PBE gives zinc-blende ZnS (F-43m) (+1.5% biaxial strain in the (001) plane) a theoretical band gap Eg of 2.10 eV. Experiment gives unstrained ZnS (β, F-43m) a band gap of 3.54 eV (300 K).
LDA gives CuGaSe2 (I-42d) (on the lattice of CuInSe2) a theoretical band gap Eg of 0.00 eV. Measurements on unstrained CuGaSe2 (I-42d) find a band gap of 1.7 eV (experimental value quoted from Samanta).
HSE06@PBE predicts that silver hydrogen difluoride (R3̄m) has a theoretical band gap Eg of 3.53 eV.
LDA gives ordered GaP₀.₇₅As₀.₂₅ (P4̄m2) a theoretical band gap Eg of 1.26 eV. When GaP0.75As0.25 (alloy, F-43m) is measured, the band gap is 2.12 eV (300 K, indirect, single-crystal epitaxial film, optical measurement).
HSE06@PBE predicts that Mg1 S1 Se2 Zn2 (I4̄m2) has a theoretical band gap Eg of 2.97 eV.
AM05 predicts that rubidium dichloroiodate (R3̄m) (on the lattice of CsICl2) has a theoretical band gap Eg of 2.13 eV.
PBEsol gives B2 MgPd (-1% biaxial strain in the (001) plane) a theoretical band gap Eg of 0.00 eV.
HSE06 gives Al1 B1 N1 P1 (P3m1) a theoretical band gap Eg of 2.13 eV.
PBEsol gives B1 strontium monosulfide (-1.2% uniaxial strain along [111]) a theoretical band gap Eg of 2.23 eV. In the lab, unstrained SrS (Fm-3m) shows a band gap of 4.1 eV (298 K).
PBEsol predicts that cubic barium difluoride (Fm3̄m) (at 7.5 GPa) has a theoretical band gap Eg of 7.11 eV. Measurements on BaF2 (Fm-3m) at ambient pressure find a band gap of 10.6 eV (probably a direct gap, at 298 K, by two-photon absorption).
B3LYP gives ordered Ba₀.₂₅Ca₀.₇₅S (Pm3̄m) a theoretical band gap Eg of 3.54 eV.
HSE06 predicts that ordered Ba₀.₅Sr₀.₅Al₄ (Cmmm) has a theoretical band gap Eg of 0.00 eV.
PBE0 predicts that wurtzite boron nitride (at 3 GPa) has a theoretical band gap Eg of 7.32 eV. As measured, BN (phase not stated) at ambient pressure has a band gap of 6.4 eV (300 K, indirect).
GW (G₀W₀@PBEsol) gives K1 Sb1 Zn1 (P6̄m2) a theoretical band gap Eg of 1.15 eV.
r2SCAN gives B1 lanthanum monotelluride (-1.5% biaxial strain in the (111) plane) a theoretical band gap Eg of 0.00 eV. In experiments on unstrained LaTe (NaCl type, Fm-3m), the band gap is 0 eV (a metal, no gap).
HSE06 predicts that TiSi2C3 (I-4m2) (+1% biaxial strain in the (001) plane) has a theoretical band gap Eg of 1.68 eV.
HSE06@PBE gives caesium bromide (Fm3̄m) (on the lattice of CsI) a theoretical band gap Eg of 5.13 eV. When unstrained CsBr (Pm-3m) is measured, the band gap is 7.3 eV.
WC gives SrCd2Si2 (I4/mmm) (on the lattice of SrCd2Ge2) a theoretical band gap Eg of 0.00 eV.
AM05 predicts that As1 Ga1 In1 N1 (Pmm2) has a theoretical band gap Eg of 0.00 eV.
vdW-DF-cx gives KLiTe (P4/nmm) (+2% uniaxial strain along [001], other dimensions held) a theoretical band gap Eg of 2.47 eV.
rSCAN gives Al1 As1 Ga2 P2 (Cm) a theoretical band gap Eg of 1.77 eV.
PBEsol+D3(BJ) predicts that Be1 Cd1 S1 Se1 (P3m1) (-3.6% biaxial strain in the (0001) plane, other dimensions held) has a theoretical band gap Eg of 0.70 eV.
PBE predicts that rock-salt potassium fluoride has a theoretical band gap Eg of 5.94 eV. Experimentally, it has an optical gap of 9.8 eV (lowest absorption peak).
HSE06 gives carborundum (P3m1) (+1% uniaxial strain along [1-100]) a theoretical band gap Eg of 1.52 eV. Experimentally, unstrained SiC (hexagonal, P63mc) has a band gap of 2.86 eV (single crystal).